Calculated properties

Crystal  Symmetry  Case  Theory  Remark  Result  experiment
hcp Ni(11-20) surface  P63/mmc, no. 194  film thickness 6.1 Å  EAM (force field)  -  γ_surf 2.03 J/m²  Ni (Fm-3m): mean surface energy = 1.9 J/m² (at high temperature, weighted wire creep)
Pd3Ag4  Immm  (100) surface, 5.6 Å film  HSEsol  -  work function 4.72 eV  -
PtBi2Se(11-20) surface  R-3m, no. 166  film thickness 7.9 Å  r2SCAN+SOC  doubtful: it includes the strain energy of another functional's geometry  γ_surf 0.53 J/m²  -
Sr2Au3Bi  Fmmm, no. 69  neutral missing Bi atom, 36-atom supercell  GGA-PBEsol  -  DOS near EF (about ±0.4 eV) 0.401 states/eV per atom  -
Ti6VRh5  C2/m  Au substituting for Rh (next to 4 Rh, 8 Ti and 2 V), 1 in 15  r²SCAN  -  unit-cell edge length a 4.332 Å; lattice constant b 12.98 Å; cell length c 6.299 Å; mean distance between the dopant and its 14 nearest neighbours 2.882 Å; relative variation of the volume per atom 0.898 %  -
NaAlSe2  I-42d, no. 122  P-for-Se substitution, 1 out of 16  M11  -  theoretical E_gap (HOMO-LUMO) 6.248 eV; net spin magnetization integrated over the cell 1 μB; maximum local spin moment 0.351 μB  -
YSiTe3  P-31m, no. 162  -  LDA+SOC  -  directional harmonic mean hole mass ⟨1/mh*⟩⁻¹ 0.294 m_0  -
SnSi3CGe3  Amm2, no. 38  Bi-for-Si substitution (4-fold site), 1 out of 12  MS-PBEl  -  DOS near EF (about ±0.4 eV) 0.267 states/eV per atom  -
La3GeS2  P-3m1, no. 164  Si-for-Ge substitution, 1 out of 4  r²SCAN  -  unit-cell edge length a 4.298 Å; cell length c 10.35 Å; mean distance between the dopant and its 6 nearest neighbours 3.011 Å; relative variation of the volume per atom -0.089 %  -
MgAg2Ga5  Pbam  neutral Ag vacancy, 32-atom cell, from the pure elements  HSE06  doubtful: it includes the strain energy of another functional's geometry  ΔEf -0.14 eV  -
HfZrCu3  Cmcm  (001) surface, 8.4 Å film  optB88-vdW  doubtful: it includes the strain energy of another functional's geometry  γ_surf 1.94 J/m²  -
NbSi26C27  F-43m, no. 216  -  r2SCAN0  doubtful  maximum local spin moment 0.172 μB  -
ordered Ta0.5Nb0.5W0.5Mo0.5  Cmm2, no. 35  neutral Nb on the Mo site, 36-atom supercell, elemental reference states  PET-OMat-S (machine-learned potential)  -  ΔEf 0.15 eV  -
ordered Hf0.5Ti0.5Se2(110) surface  Imma, no. 74  film thickness 10.3 Å  vdW-DF-cx  -  CBM depth below vacuum 5.17 eV  -
NbCr6Ge6  P6/mmm, no. 191  -  SCAN  -  DOS near EF (about ±0.4 eV) 0.824 states/eV per atom  -
Sr6PtBi2  P-62m, no. 189  -  GGA-PBEsol  -  DOS near EF (about ±0.2 eV) 0.750 states/eV per atom; isotropic shear modulus μ (Hill approximation) 15.59 GPa; VRH Young's modulus 40.12 GPa; C11 50.33 GPa; C12 21.91 GPa; C13 21.35 GPa  -
TiV5  Cmmm, no. 65  -  MACE-MPA-0 (machine-learned potential)  -  volume per atom 13.9 Å^3/atom  -
Tc2P3(100) surface  C2/m, no. 12  film thickness 15.3 Å  HSE06  doubtful: it includes the strain energy of another functional's geometry  γ_surf 1.51 J/m²  -
Ag2In3Sn3  C222, no. 21  -  GGA-PBEsol  -  formation energy per atom 0.05 eV atom⁻¹  -
Zr3S5Te  P31m  sheet, 1 layer  r2SCAN+D3(BJ)  -  theoretical Eg^dir 1.548 eV  -
wolframite-type NiMoO4(001) surface  -  film thickness 9.7 Å  HSE06  not the ground state  theoretical band gap 2.72 eV  bulk NiMoO4 (P2/c): band gap = 1.7 eV (polycrystal, 295 K, optical reflectance edge)
CaMoO4  I41/amd, no. 141  neutral missing Mo atom, 48-atom supercell  GGA-PBEsol  -  theoretical largest energy gap near the Fermi level 1.885 eV; theoretical E_gap (HOMO-LUMO) 1.885 eV  undoped CaMoO4 (tetragonal scheelite, I41/a): band gap = 4.5 eV (single crystal, optical absorption)
ordered Hf0.5Ti0.5S0.25Se1.75  P3m1, no. 156  -  BEEF-vdW  -  DOS near EF (about ±0.4 eV) 0.258 states/eV per atom  -
Cs2RbInI4  P2/m, no. 10  neutral Rb on the Cs site (site 2 of 2), 32-atom supercell  r²SCAN  -  theoretical largest energy gap near the Fermi level 3.275 eV; theoretical E_gap (HOMO-LUMO) 3.275 eV  -